Computed values

compound, space group, case, theory, remark, volume per atom [Å3/atom], observed
RuNiAl₂, #65, -, TPSS, -, 12.6, -
Eu2ZrTiO6, P4/mmm, -, MACE-MPA-0 (machine-learned potential), -, 13.6, -
Mg₂ZnO₃, #164, biaxially strained by -1.6% in the (0001) plane, DFT-r2SCAN, -, 9.2, -
Ti2N2O, Cmc21, -, SevenNet-0+D3(BJ) (machine-learned potential), -, 15.3, -
Sn₃S₂Se, #164, -, DFT (LDA), -, 23.9, -
MgZnSe2, P3m1, +1.6% biaxial strain in the (0001) plane, PET-OMAD-S+D3(BJ) (machine-learned potential), -, 23.9, -
MnNi, P-6m2, -, DFT (LDA), not the ground state; doubtful, 10.0, MnNi (P4/mmm): volume = 11.89 Å³/atom (diffraction)
Co₅Pt₃Pd₂, #10, spin-unpolarized, DFT-PBEsol, -, 12.4, -